- hexagonal WSiC₂ (P6₃mc, #186), B_C defect (4-fold site), 1 out of 16: DFT (r2SCAN) near-Fermi-level density of states (DOS, window half-width ≈ 0.4 eV) 0.347 states/eV per atom
- Ti (Fm-3m), (110) surface, 14.3 Å film: DFT (PBEsol) near-Fermi-level density of states (DOS, window half-width ≈ 0.2 eV) 1.588 states/eV per atom
- α-aluminum trifluoride, V_F (q = 0) defect, 32-atom supercell, F-rich conditions: DFT (PBEsol) energy of formation 6.8 eV
- orthorhombic boron nitride (BN) (Fmm2, #42), V_N (q = 0) defect, 24-atom simulation cell: rev-vdW-DF2 (remark: doubtful: the moment doesn't fit the electron count, so bands are partly filled on this k-mesh) M_tot per cell 0.722 μ_B, highest spin moment of any atom 0.069 μ_B
- (112̄0)-oriented rhombohedral Nb₂CN surface (R3̄m, #166), 9.4 Å slab: PET-OMAD-S (machine-learned potential) surface energy per unit area 2.8 J m-2
- hexagonal titania (TiO₂) (P6₂22, #180), (101̄1) slab, 7.8 Å slab: DFT (r2SCAN) E_vac − E_CBM 4.4 eV; vs measured: TiO2 (rutile, P42/mnm): electron affinity 4 eV (single crystal, vacuum-reduced n-type, derived using Au work function 4.9 eV, Au Schottky barrier height)
- trigonal Ti₂ZrS₃Se₃ (P3m1, #156): LDA+SOC near-Fermi-level density of states (DOS, window half-width ≈ 0.4 eV) 0.297 states/eV per atom
- monoclinic magnesium metasilicate (MgSiO₃) (C2/m, #12): DFT (PBEsol) cell volume per atom 9 Å3/atom; vs measured: MgSiO3 (Pbca): volume 10.39 Å³/atom (diffraction)
- (010)-oriented orthorhombic In₂GaSb₂Bi surface (Imm2, #44), 4.6 Å slab: DFT (PBEsol) E_vac − E_CBM 4.0 eV
- fergusonite yttrium orthoniobate (C2/c, #15), V_Y (q = 0) defect, 24-atom cell, chemical potentials of the pure elements: DFT (r2SCAN) energy of formation 15.8 eV
- (100)-oriented orthorhombic ordered GaAs₀.₈Sb₀.₂ surface (Imm2, #44), 6.1 Å slab: DFT (PBE) (remark: doubtful: it includes the strain energy of another functional's geometry) surface energy per unit area 0.6 J m-2
- rhombohedral LaOF (R-3m), neutral Cu interstitial, 24-atom cell: DFT (r2SCAN) calculated widest band gap in the vicinity of the Fermi level 2.067 eV, calculated occupied-unoccupied gap 0.543 eV
- GeSSe, P_S defect in a sheet, 1 out of 12: DFT (PBE) (remark: doubtful: it includes the strain energy of another functional's geometry) substitutional energy 1.4 eV
- rhombohedral InGaS₃ (R3c, #161): SevenNet-l3i5+D3(BJ) (machine-learned potential) VRH shear modulus G 12.89 GPa, E_VRH 36.43 GPa, c11 116.8 GPa, c12 84.68 GPa, c13 36.63 GPa, c33 97.35 GPa
- LaTaN2O (Fmmm), (110) surface, 11.2 Å film: HSEsol calculated direct band gap 2.122 eV; vs measured: bulk LaTaN2O (alloy, Imma): band gap 2.0 eV (optical measurement)
- monoclinic MoReS₃Se (Pm, #6), 2D sheet, 2 monolayers: PBE+D3(BJ) energy of cleavage 0.6 J m-2
- tetragonal Hf₂ZrTiO₈ (I4̄, #82), Cu_Ti defect, 1 out of 4: DFT (PBE) lattice constant a 5.049 Å, c lattice constant 10.50 Å, ⟨d⟩ from the doped site to its 4 NNs 1.893 Å, volume change per atom 0.115 %
- (010)-oriented monoclinic AuAlAsBr surface (Cc, #9), 22.8 Å slab: HSE06@PBE E_vac − E_CBM 3.3 eV
- orthorhombic Ga₄SnSiO₁₀ (Amm2, #38), N_O defect (site 2 of 6), 10% N doping: HSE06@PBE calculated occupied-unoccupied gap 1.710 eV, M_tot per cell 1 μ_B, highest spin moment of any atom 0.286 μ_B
- rhombohedral NaAgTiWO₆ (R3, #146): DFT (PBE) Θ_D (elastic) 313.0 K
- (110)-oriented zinc-blende hafnium monocarbide surface (F4̄3m, #216), 7.1 Å slab: DFT (PBE) E_vac − E_CBM 3.0 eV
- monoclinic Cd₅SSe₂Te₂ (Cm, #8): PET-OMat-S (machine-learned potential) cell volume per atom 31 Å3/atom
- SnGeO4 (Cmmm): rigid-ion Morse (force field) cell volume per atom 11 Å3/atom
- monoclinic InGaSeTe (Cm, #8): PBE+D3(BJ) calculated electronic band gap 0.3 eV
- (112̄0)-oriented hexagonal Nb₃VC₂N₂ surface (P6̄m2, #187), 5.4 Å slab: DFT (PBE) vacuum work function 3.4 eV
- tetragonal BaSrAu₄O₈ (I4̄, #82): DFT-LDA CBM effective mass 2.47 m_e
- rhombohedral ordered Mg₀.₅Zn₀.₅O (R3̄m, #166): vdW-DF-cx calculated widest band gap in the vicinity of the Fermi level 2.985 eV, calculated occupied-unoccupied gap 2.985 eV; vs measured: Mg0.5Zn0.5O (alloy): band gap 4.5 eV (film, metastable solid solution)
- (112̄0)-oriented 9R-zinc(II) sulfide surface, 5.6 Å slab: SevenNet-l3i5 (machine-learned potential) surface energy per unit area 0.4 J m-2
- (010)-oriented monoclinic Ge₂SiN₄ surface (P2₁/m, #11), 6.0 Å slab: DFT (PBEsol) surface energy per unit area 2.3 J m-2
- trigonal InGaAsP (P3m1, #156): PBE0@PBE calculated electronic band gap 1.4 eV
- (112̄0)-oriented rhombohedral ordered In₀.₅Al₀.₅P surface (R3m, #160), 9.9 Å slab: DFT (PBE) ionization potential 5.3 eV
- tetragonal aluminium antimonide (AlSb) (I4̄m2, #119), (100) slab, 10.9 Å slab: DFT (r2SCAN) vacuum work function 4.2 eV; vs measured: AlSb (zincblende, F-43m): work function 4.86 eV